Formula & Symmetry & Case & Method & Volume per atom [Å³ per atom] & expt. \\
\hline
NiCo$_5$Fe$_2$ & I4/mmm, No. 139 & -2% uniaxial strain along [001] & EAM (force field) & 11.2 & - \\
NiCoAu$_5$Fe$_3$ & Pm, No. 6 & - & PET-OMat-S (machine-learned potential) & 14.9 & - \\
Ag5Cu2 & I4/mmm & - & PBEsol & 15.1 & - \\
CoFeCrYC & Pmmm, No. 47 & -4.5% biaxial strain in the (001) plane & PBEsol & 11.2 & - \\
argyrodite Li$_6$PO$_5$Br & - & - & vdW-DF & 11.8 & - \\
IrGe & Pnma & - & r2SCAN+SOC & 15.6 & volume = 15.37 Å³/atom (diffraction) \\
Ir$_2$Nb & C2/m, No. 12 & - & HISS & 15.0 & - \\
GaInCu$_2$O$_4$ & R$\bar{3}$m, No. 166 & - & r2SCAN+D3(BJ)-ATM & 12.2 & - \\
MgYRh2Sn2 & P-3m1 & - & MS0 & 19.7 & - \\
Sn$_2$CdCa$_4$ & R$\bar{3}$m, No. 166 & - & r2SCAN & 31.5 & - \\
SeOCl$_2$ & Pca2$_1$, No. 29 & - & r2SCAN+D3(BJ) & 23.0 & - \\
ordered Ge$_{0.5}$Si$_{0.5}$O$_2$ & P$\bar{4}$2$_1$m, No. 113 & +0.8% biaxial strain in the (001) plane & rigid-ion Morse (force field) & 9.0 & - \\